Cu₇Zn (space group Fm3̄m, cubic) / PBEsol (remark: without LO-TO splitting) / highest zone-center phonon 256 cm-1
Ni₄Ti₃ (space group R3̄, rhombohedral), at 9 GPa / MEAM (force field) / volume 12.4 Å³/atom [measured: Ni4Ti3 (R-3) at ambient pressure: volume = 13.23 Å³/atom (diffraction)]
Mo₂P (space group I4/mcm, tetragonal) / SG4 / volume 13.8 Å³/atom
CoCu2Al3 (space group P4/mmm) / r2SCAN / volume 12.4 Å³/atom
Ru₂LaGe (space group Cmcm, orthorhombic) / PBEsol / density 8.911 g/cm³ / mean distance to the nearest neighbour 2.578 Å / lattice constant a 4.331 Å / lattice constant b 16.59 Å / lattice constant c 4.292 Å / mean distance from the Ge site to its 5 nearest neighbours 2.467 Å
CoMoTiHf (space group P4mm, tetragonal) / PBEsol+SOC / density of states within about 0.2 eV of the Fermi level 0.911 states/eV per atom / largest orbital moment on one atom, in size 0.030 μB
C₁₀H₂I₂O₂S₂ (space group P2₁/c, monoclinic) / r2SCAN+D3(BJ) (remark: doubtful) / hole mass (harmonic mean over directions) 1.440 m_e
TaScC₂ (space group Pmmn, orthorhombic), -3% uniaxial strain along [100], other dimensions held / r2SCAN / density of states within about 0.2 eV of the Fermi level 0.120 states/eV per atom / energy relative to the unstrained cell 17.73 meV/atom / uniaxial stress, positive in tension -16.38 GPa